Computed values

| formula | space group | case | method | volume [Å³ per atom] | experiment |
|---|---|---|---|---|---|
| HgAsAlSeTe3 | P1, no. 1 | - | HSE06 hybrid DFT | 32.6 | - |
| Sr2B2S5 | P1, no. 1 | - | r2SCAN meta-GGA | 25.6 | - |
| IrTeBr | P3m1, no. 156 | - | rev-vdW-DF2 | 25.4 | - |
| rubidium sodium tantalum selenide (RbNa2TaSe4) | I-42m, no. 121 | - | optB88-vdW | 31.8 | - |
| hcp Au | P63/mmc | started as hcp | AM05 | 17.0 | volume 17.77 Å³/atom (diffraction) |
| hafnium zinc nitride (Hf2ZnN) | P63/mmc, no. 194 | P = 6 GPa | DFT-LDA | 14.4 | - |
| ordered HgS0.8Te0.2 | I-4m2, no. 119 | - | HISS | 27.1 | - |
| strontium lanthanum silver germanide (SrLaAgGe) | F-43m, no. 216 | - | DFT (PBEsol) | 26.5 | - |
| Nb2W3Mo4 intermetallic | P-3m1, no. 164 | - | r2SCAN meta-GGA | 16.2 | - |
| Ni2AuCd intermetallic | P4/mmm, no. 123 | - | HSE06 hybrid DFT | 14.3 | - |
| lithium scandium tin oxide (LiScSn2O6) | R3, no. 146 | +1.2% uniaxial deformation along [0001] | DFT (PBEsol) | 11.5 | - |
| VRu2Zn intermetallic | P4/mmm, no. 123 | -0.5% uniaxial deformation along [110] | PET-MAD-S 1.6 (machine-learned potential) | 13.3 | - |
| Sn2GePb5 | Cmm2 | +1% biaxial strain in the (001) plane | HSE03 | 38.1 | - |
| wurtz-kesterite ZnCu2SiS4 | - | under biaxial strain of +0.75% in the (001) plane | r2SCAN meta-GGA | 18.1 | unstrained ZnCu2SiS4 (Pmn21): volume 18.26 Å³/atom (296 K, diffraction) |
| ScHfRu2 intermetallic | Immm, no. 71 | - | DFT (PBEsol) | 16.1 | - |
| Sr2CdAsSb | Cmc21 | - | DFT-LDA | 29.2 | - |
| WLi2OF5 | Cm, no. 8 | - | PET-OMat-S (machine-learned potential) | 11.3 | - |
| titanium platinum germanide (TiPtGe) | P-6m2, no. 187 | - | r2SCAN+rVV10 | 15.2 | - |
| Y2AsN | P4/mmm, no. 123 | - | DFT-LDA | 18.7 | - |
| half-Heusler PtMgSb | F-43m, no. 216 | under biaxial strain of -1% in the (110) plane | LAK | 21.0 | - |
| GaSbS2 | P2/c, no. 13 | - | BEEF-vdW | 22.6 | - |
| La6BiS12 | R-3 | - | r2SCAN meta-GGA | 27.7 | - |
| ordered Sn0.375Si0.625 | R3m, no. 160 | - | HSE06 hybrid DFT | 25.1 | - |
| ordered Ge0.5Si3.5C | R3m, no. 160 | P = 6 GPa | HSE06 hybrid DFT | 15.5 | - |